formula & space group & case & theory & remark & volume [Å³ per atom] & experiment \\
\hline
Sc2Si & P-3m1 & - & r2SCAN+D3(BJ) & - & 24.4 & - \\
tetragonal RbIn$_2$ClBr$_2$ & I4/mmm & - & PET-MAD-S 1.6 (machine-learned potential) & - & 36.3 & - \\
rhombohedral CdAl$_2$S$_4$ & R-3m & - & MACE-MPA-0+D3(BJ) (machine-learned potential) & - & 21.7 & CdAl2S4 (I-4): volume = 22.82 Å³/atom (diffraction) \\
rhombohedral MgZrN$_2$ & R-3m & -1% biaxial strain in the (0001) plane & DFT (r2SCAN) & - & 11.3 & - \\
orthorhombic ordered Si$_{0.5}$Ge$_{0.25}$Sn$_{0.25}$ & Fmm2 & +1.5% uniaxial strain along [001] & DFT (r2SCAN) & - & 25.6 & - \\
monoclinic Mg$_2$CdZnS$_4$ & Cm & - & MACE-MPA-0 (machine-learned potential) & - & 23.1 & - \\
orthorhombic LaYGaAl & Amm2 & - & MACE-MPA-0 (machine-learned potential) & - & 26.8 & - \\
trigonal Mg$_3$Hg$_2$ZnSe$_6$ & P3m1 & - & DFT (r2SCAN) & - & 26.8 & - \\
Gd2BiO2 & I4/mmm & -2% biaxial strain in the (001) plane & DFT-PBEsol & - & 19.7 & - \\
tetragonal YCrSi & P4/nmm & - & SevenNet-l3i5 (machine-learned potential) & not the ground state & 19.2 & - \\
tetragonal Sr$_2$AlNbO$_6$ & I4/m & - & hybrid DFT (HSE06) & doubtful & 11.7 & - \\
monoclinic Sn$_5$GeSi$_3$C & Cm & -3% biaxial strain in the (001) plane & SOGGA & - & 23.5 & - \\
tetragonal GdIr$_2$Si$_2$ & I4/mmm & -2% biaxial strain in the (001) plane & PET-OMat-S (machine-learned potential) & - & 16.4 & - \\
HfIr3 & Pm-3m & - & HSEsol & - & 14.9 & volume = 15.23 Å³/atom (diffraction) \\
orthorhombic Cu$_2$In & Cmcm & - & CHGNet 0.3.0 (machine-learned potential) & - & 15.7 & - \\
tetragonal RbTl$_2$NbSe$_4$ & I-42m & at 1 GPa & DFT (r2SCAN) & - & 31.4 & - \\